DFT results

[DFT (r2SCAN)] MoPt4 (C2/m), Ni substituting for Pt, 1 in 24: lattice parameter a = 8.801 angstrom, unit-cell edge length b = 3.891 angstrom, unit cell dimension c = 6.214 angstrom, average distance from the dopant site to its 12 nearest neighbors = 2.738 angstrom, relative change in volume per atom = -0.878 %
[DFT (r2SCAN)] Cu10In5B5Se19Br (P1): lattice parameter a = 10.21 angstrom, unit-cell edge length b = 10.27 angstrom, unit cell dimension c = 10.34 angstrom
[hybrid DFT (HSE06)] MgAl4O7 (C2/c): lattice parameter a = 12.35 angstrom, unit-cell edge length b = 8.659 angstrom, unit cell dimension c = 5.265 angstrom
[DFT-PBEsol] Zr3Te, (110)-oriented slab, ca. 10 Å thick: lattice parameter a = 5.232 angstrom, unit-cell edge length b = 6.332 angstrom, average distance from each atom to its closest neighbor = 2.985 angstrom, thickness between the outermost atoms = 8.340 angstrom
[DFT (r2SCAN)] Ta4VC4 (I4/m): lattice parameter a = 6.897 angstrom, unit cell dimension c = 4.459 angstrom, volumetric mass density = 12.88 g/cm3, average distance from each atom to its closest neighbor = 2.102 angstrom, average distance d_avg from V to the 4 nearest atoms = 2.129 angstrom
[DFT (r2SCAN)] CaMg4Au2 (P42/mnm): lattice parameter a = 8.293 angstrom, unit cell dimension c = 4.462 angstrom, volumetric mass density = 5.749 g/cm3, average distance from each atom to its closest neighbor = 2.823 angstrom, minimum distance between any two atoms = 2.753 angstrom
[DFT (r2SCAN)] monoclinic Al5GaP5As (Pm, no. 6), silicon-on-phosphorus substitution (site 1 of 5), sublattice concentration 1/10: lattice parameter a = 6.744 angstrom, unit-cell edge length b = 3.900 angstrom, unit cell dimension c = 9.634 angstrom, average distance from the dopant site to its 4 nearest neighbors = 2.434 angstrom, relative change in volume per atom = 1.143 %
[DFT (r2SCAN)] monoclinic Zn7HgSe8 (Pm, no. 6): lattice parameter a = 7.022 angstrom, unit-cell edge length b = 4.043 angstrom, unit cell dimension c = 13.45 angstrom
[r2SCAN+rVV10] monoclinic MoWS2Te2 (Pm, no. 6): lattice parameter a = 5.768 angstrom, unit-cell edge length b = 3.348 angstrom, unit cell dimension c = 13.70 angstrom, volumetric mass density = 7.522 g/cm3, average distance from each atom to its closest neighbor = 2.510 angstrom, β angle of the conventional unit cell = 90.05 deg
[DFT (r2SCAN)] triclinic Zr3Hf2YN6 (P-1, no. 2): lattice parameter a = 3.254 angstrom, unit-cell edge length b = 6.535 angstrom, unit cell dimension c = 7.286 angstrom
[hybrid DFT (HSE06)] tetragonal Sr3SiO5 (tristrontium silicate) (P4/ncc, no. 130): lattice parameter a = 7.036 angstrom, unit cell dimension c = 10.74 angstrom [experiment: a = 6.952, c = 10.76 Å (diffraction)]
[DFT (r2SCAN)] trigonal Bi3Pt2Te (P-3, no. 147), selenium-on-tellurium substitution, sublattice concentration 1/6: lattice parameter a = 8.095 angstrom, unit cell dimension c = 5.674 angstrom, average distance from the dopant site to its 3 nearest neighbors = 2.522 angstrom, relative change in volume per atom = -0.788 %
[DFT (r2SCAN)] trigonal Al2MoNb3C2 (P3m1, no. 156): lattice parameter a = 3.091 angstrom, unit cell dimension c = 13.76 angstrom
[DFT-PBEsol] rhombohedral Ca6Ba (R-3, no. 148): lattice parameter a = 16.45 angstrom, unit cell dimension c = 3.796 angstrom, volumetric mass density = 2.115 g/cm3, average distance from each atom to its closest neighbor = 3.750 angstrom, minimum distance between any two atoms = 3.742 angstrom
[hybrid DFT (HSE06)] CdAs2 (I4122), Ca substituting for Cd, 1 in 16: lattice parameter a = 8.089 angstrom, unit cell dimension c = 4.726 angstrom, average distance from the dopant site to its 4 nearest neighbors = 2.888 angstrom, relative change in volume per atom = 1.074 %
[DFT-PBEsol] orthorhombic GaZnTiZr (F222, no. 22) (remark: doubtful: the k-mesh, or the interpolation on it, may be too coarse): lattice parameter a = 5.830 angstrom, unit-cell edge length b = 5.861 angstrom
[DFT (r2SCAN)] beta-yttrium disilicate (C2/m, no. 12), silver-on-yttrium substitution, sublattice concentration 1/6: lattice parameter a = 6.841 angstrom, unit-cell edge length b = 8.931 angstrom, unit cell dimension c = 4.731 angstrom, average distance from the dopant site to its 6 nearest neighbors = 2.214 angstrom, relative change in volume per atom = -1.247 %
[DFT (r2SCAN)] NiAs-type SnIr, manganese-on-iridium substitution, with 8.33% manganese: lattice parameter a = 4.026 angstrom, unit cell dimension c = 5.592 angstrom, average distance from the dopant site to its 8 nearest neighbors = 2.788 angstrom, relative change in volume per atom = 1.095 %
[DFT (r2SCAN)] rhombohedral La2MgGeO6 (R-3, no. 148), antimony-on-germanium substitution, sublattice concentration 1/7: lattice parameter a = 5.566 angstrom, unit cell dimension c = 13.40 angstrom, average distance from the dopant site to its 6 nearest neighbors = 2.073 angstrom, relative change in volume per atom = 2.150 %
[DFT (r2SCAN)] orthorhombic Al2Ag2Y (Cmme, no. 67), indium-on-aluminum substitution (5-fold site), sublattice concentration 1/12: lattice parameter a = 6.036 angstrom, unit-cell edge length b = 6.077 angstrom, unit cell dimension c = 10.93 angstrom, average distance from the dopant site to its 5 nearest neighbors = 2.719 angstrom, relative change in volume per atom = 1.432 %
[DFT (r2SCAN)] NaAsS2 (Cc): lattice parameter a = 12.60 angstrom, unit-cell edge length b = 5.761 angstrom, unit cell dimension c = 5.632 angstrom
[rev-vdW-DF2] 1T-platinum disulfide, sodium-on-platinum substitution, sublattice concentration 1/9: lattice parameter a = 3.615 angstrom, unit cell dimension c = 4.886 angstrom, average distance from the dopant site to its 6 nearest neighbors = 2.653 angstrom, relative change in volume per atom = -0.427 %
[DFT (r2SCAN)] InGaZnO4 (R3m), Sc substituting for Zn, 1 in 4: lattice parameter a = 3.338 angstrom, unit cell dimension c = 25.98 angstrom, average distance from the dopant site to its 4 nearest neighbors = 2.011 angstrom, relative change in volume per atom = 2.530 %
[DFT (r2SCAN)] cubic Ga5CuO8 (F-43m, no. 216), sulfur-on-oxygen substitution (next to 4 Ga), sublattice concentration 1/16: lattice parameter a = 8.439 angstrom, average distance from the dopant site to its 4 nearest neighbors = 2.308 angstrom, relative change in volume per atom = 4.077 %
[DFT (r2SCAN)] tetragonal VTiO4 (I41md, no. 109), nitrogen-on-oxygen substitution (next to 1 Ti and 2 V), sublattice concentration 1/24: lattice parameter a = 6.459 angstrom, unit cell dimension c = 5.851 angstrom, average distance from the dopant site to its 3 nearest neighbors = 1.932 angstrom, relative change in volume per atom = 0.413 %
[hybrid DFT (HSE06)] trigonal SnInBaH (P3m1, no. 156), gallium-on-indium substitution, with 16.7% gallium: lattice parameter a = 4.735 angstrom, unit cell dimension c = 5.420 angstrom, mean dopant–nearest-neighbour distance = 1.724 angstrom, relative change in volume per atom = -1.633 %
[DFT (r2SCAN)] HfTiN2 (R-3m): lattice parameter a = 3.120 angstrom, unit cell dimension c = 15.10 angstrom, volumetric mass density = 9.954 g/cm3, average distance from each atom to its closest neighbor = 2.186 angstrom, minimum distance between any two atoms = 2.175 angstrom
[DFT-PBEsol] tetragonal InRh2U2 (P4/mbm, no. 127): lattice parameter a = 7.540 angstrom, unit cell dimension c = 3.478 angstrom, volumetric mass density = 13.38 g/cm3, average distance from each atom to its closest neighbor = 2.768 angstrom, minimum distance between any two atoms = 2.731 angstrom [experiment: a = 7.553 Å (X-ray diffraction)]
[hybrid DFT (HSE06)] monoclinic Ga4CdO7 (C2/c, no. 15): lattice parameter a = 12.97 angstrom, unit-cell edge length b = 9.107 angstrom, unit cell dimension c = 5.596 angstrom
[DFT (r2SCAN)] orthorhombic AlCu4Y2Ge3 (C222, no. 21), zinc-on-germanium substitution (5-fold site), sublattice concentration 1/9: lattice parameter a = 5.685 angstrom, unit-cell edge length b = 5.670 angstrom, unit cell dimension c = 10.32 angstrom, average distance from the dopant site to its 5 nearest neighbors = 2.427 angstrom, relative change in volume per atom = 0.059 %
[DFT (r2SCAN)] hexagonal MoTa2N3 (P-62m, no. 189): lattice parameter a = 5.173 angstrom, unit cell dimension c = 2.893 angstrom
[r2SCAN+D3(BJ)] WVS3Te (P3m1), P substituting for S (site 5 of 6), 1 in 18: lattice parameter a = 3.280 angstrom, unit cell dimension c = 25.11 angstrom, average distance from the dopant site to its 3 nearest neighbors = 2.275 angstrom, relative change in volume per atom = 0.544 %